DFT results

| crystal | space group | case | method | remark | theoretical lowest direct band-gap energy E_dir [eV] | experiment |
|---|---|---|---|---|---|---|
| Mg2Zn3O5 | Imm2 | - | HSE06@PBE | - | 3.222 | Zn0.6Mg0.4O (alloy, wurtzite, P63mc): optical gap = 4.35 eV (film, 298 K, direct-gap plot, excitonic edge, barrier layer, optical transmittance) |
| OsNa₂O₄ | P6̄2m | - | HSE06@PBE | - | 1.754 | - |
| MoSSe | P6̄m2 | - | HSE06@PBE | - | 1.423 | - |
| Sn₂ZrPb₃O₉ | P4mm | - | LDA | - | 2.319 | - |
| Al₂PSb | R3m | (112̄0)-plane biaxial strain: -1.6% | HSE06@PBE | doubtful: the step to a band edge, which was taken from another method's bands, may not hold here | 0.956 | - |
| InS | C2/m | - | PBE+D3(BJ) | - | 1.473 | InS (orthorhombic, Pnnm): smallest direct gap = 2.58 eV (single crystal, 10 K, optical absorption) |
| PbBaTeSe | R3m | - | HSE06 | - | 1.993 | - |
| GaIn₃SbAs₃ | R3m | - | r²SCAN+D3(BJ) | doubtful: the gap is so narrow that the bands may be crossed or inverted | 0.117 | - |
| Ti₂ZrHfS₈ | P422 | - | PBEsol | doubtful: the gap is so narrow that the bands may be crossed or inverted | 0.051 | - |
| CdI2-type MgI2 | P-3m1 | +1.6% biaxial strain in the (0001) plane, other dimensions held | HSE03 | - | 4.291 | - |
| Sn₂GeSiO₈ | Cmm2 | - | GW (G0W0@PBE) | - | 2.710 | - |
| SnGeSe₂ | Pmn2₁ | (010)-plane biaxial strain: -0.8% | SCAN | - | 0.899 | - |
| KO₃Br | R3m | - | GLLB-SC | - | 6.111 | - |
| berndtite (SnS₂) | P3̄m1 | (0001)-plane biaxial strain: -2.4% | HSE06@PBE | - | 2.701 | unstrained SnS2 (CdI2 type, P-3m1): smallest direct gap = 2.88 eV (single crystal, forbidden direct transitions, optical absorption) |
| BaFCl | P4/nmm | - | PW91 | - | 5.454 | - |
| K2TaVO6 | P4/mmm | - | HSE03 | - | 1.340 | - |
| B₂NP | P3m1 | - | HSE06@PBE | - | 1.812 | - |
| MgZnO2 | R3m | - | GW (G0W0@PBE) | - | 3.433 | MgZnO2 (alloy, P63mc): band gap = 4.5 eV (film) |
| AlN | Fm3̄m | (111)-plane biaxial strain: -1.6% | GW (G0W0@PBE) | - | 7.677 | AlN (F-43m): smallest direct gap = 5.93 eV (film, spectroscopic ellipsometry) |
| Ta₂O₅ | I4/mmm | under 2 GPa pressure | PBEsol | - | 1.626 | Ta2O5 (Amm2) at ambient pressure: band gap = 4.0 eV (powder, diffuse reflectance) |
| SiSn | P6₃mc | under 2 GPa pressure | HSE06@PBE | - | 1.039 | - |
| AlBiO₃ | P6₃/mmc | - | mBJ | - | 2.982 | - |
| Y2ScAlN4 | P2/m | at 2 GPa | r²SCAN | - | 0.657 | - |
| GaS | P6₃mc | same cell size and shape as GaSe | PBE+D3(BJ) | - | 0.875 | unstrained GaS (phase not stated): smallest direct gap = 3.05 eV (single crystal, 77 K) |